Simulation summary

When VSe2 (R3m) is calculated with PBE+D3(BJ), the cell volume per atom is 19 Å³ per atom.
We ran MACE-MPA-0 (machine-learned potential) on In3AsSb2 (Imm2) (-0.75% uniaxial strain along [100]) and found that its cell volume per atom is 34 Å³ per atom.
We ran PET-MAD-S 1.6 (machine-learned potential) on rhombohedral tantalum carbide (Ta8C5) (#166) and found that its cell volume per atom is 13 Å³ per atom.
When rhombohedral CsIF2 (#166) is calculated with DFT (PBEsol), the cell volume per atom is 26 Å³ per atom.
When monoclinic zirconium tantalum silicide (ZrTaSi2) (#11) is calculated with DFT (PBEsol), the cell volume per atom is 16 Å³ per atom.
When 1T-tin diselenide is calculated with MACE-MPA-0+D3(BJ) (machine-learned potential), the cell volume per atom is 26 Å³ per atom. Experiment gives SnSe2 (P-3m1) a volume of 25.73 Å³/atom (diffraction).
We ran r²SCAN+D3(BJ) on rutile TiO2 (P42/mnm) (+1% biaxial strain in the (001) plane) and found that its cell volume per atom is 10 Å³ per atom. In experiments on unstrained TiO2 (P42/mnm), the volume is 10.40 Å³/atom (diffraction).
We ran PET-MAD-S 1.6 (machine-learned potential) on orthorhombic intermetallic Pt3Cu (#47) (under an applied pressure of 10 GPa) and found that its cell volume per atom is 14 Å³ per atom.
We ran SevenNet-0 (machine-learned potential) on C15 HfV2 (Fd-3m) (+1% biaxial strain in the (001) plane) and found that its cell volume per atom is 16 Å³ per atom. Experimentally, unstrained HfV2 (Fd-3m) has a volume of 16.54 Å³/atom (diffraction).
When orthorhombic Cd3SSeTe (#44) is calculated with PET-OMAD-S (machine-learned potential), the cell volume per atom is 29 Å³ per atom.
We ran DFT (PBE) on orthorhombic barium lead copper oxide (BaPbCu2O4) (#38) and found that its cell volume per atom is 16 Å³ per atom.
We ran DFT (PBEsol) on orthorhombic ordered TlGaSe0.5Te1.5 (#65) and found that its cell volume per atom is 29 Å³ per atom.
We ran DFT (PBEsol) on tetragonal TiNb5CN5 (#99) and found that its cell volume per atom is 10 Å³ per atom.
We ran DFT (PBEsol) on trigonal ordered In0.25Ga0.75As (#156) and found that its cell volume per atom is 24 Å³ per atom.
We ran r2SCAN meta-GGA on hexagonal zinc telluride (#181) and found that its cell volume per atom is 26 Å³ per atom. As measured, ZnTe (F-43m) has a volume of 28.08 Å³/atom (diffraction).
We ran DFT (PBEsol) on GdRu3Si2 (P6/mmm) and found that its cell volume per atom is 16 Å³ per atom.